| crystal | symmetry | case | functional | remark | result | expt. |
|---|---|---|---|---|---|---|
| ZnAl$_4$As$_4$Se | R3m, no. 160 | - | hybrid DFT (HSE06) | - | formation energy -0.67 eV/atom | - |
| TaV$_5$ | P$\bar{3}$m1, no. 164 | - | BEEF-vdW | - | volume 14.3 Å³/atom | - |
| Ti2ZnGe3 | Amm2 | +2% biaxial strain in the (100) plane, other dimensions held | DFT (LDA) | - | calculated band gap 0.00 eV | - |
| WRu2Cu | Cmcm | - | optB88-vdW | doubtful: it includes the strain energy of another functional's geometry | formation energy 0.11 eV/atom | - |
| akimotoite (MgSiO3) | R-3 | +3% uniaxial strain along [0001] | DFT (r2SCAN) | - | volume 8.9 Å³/atom | unstrained MgSiO3 (R-3): volume = 8.75 Å³/atom (diffraction) |
| NbTi$_5$C$_6$ | P$\bar{3}$m1, no. 164 | under uniaxial strain of +1.5% in the [0001] direction | AM05 | - | calculated band gap 0.00 eV | - |
| KGaTe$_2$ | I4/mcm, no. 140 | - | DFT (r2SCAN) | without LO-TO splitting | highest zone-center phonon frequency 227 cm-1 | - |
| In$_4$BiSb$_3$ | P$\bar{4}$3m, no. 215 | under uniaxial strain of +0.8% in the [001] direction | DFT (r2SCAN) | - | density 5.936 g/cm³; mean distance to the nearest neighbour 2.857 Å; shortest distance from Bi to its first shell of neighbours 2.900 Å; longest distance from Bi to its first shell of neighbours 2.900 Å; mean transverse strain -0.292 % | - |
| hexagonal AuTi3N2 | #194 | - | r2SCAN-L | - | density of states within about 0.4 eV of the Fermi level 0.588 states/eV per atom | - |
| CsNaLiTaS$_4$ | I$\bar{4}$, no. 82 | P = 2 GPa | hybrid DFT (HSE06) | - | calculated band gap 3.54 eV | - |
| Ba2LaTaO6 | R-3 | -1% biaxial strain in the (0001) plane | DFT (r2SCAN) | - | strain normal to the (0001) plane 1.129 % | - |
| ordered TiPtGe$_{0.25}$Si$_{0.75}$ | I$\bar{4}$2m, no. 121 | - | PET-OMAD-S (machine-learned potential) | - | bulk modulus 170 GPa | - |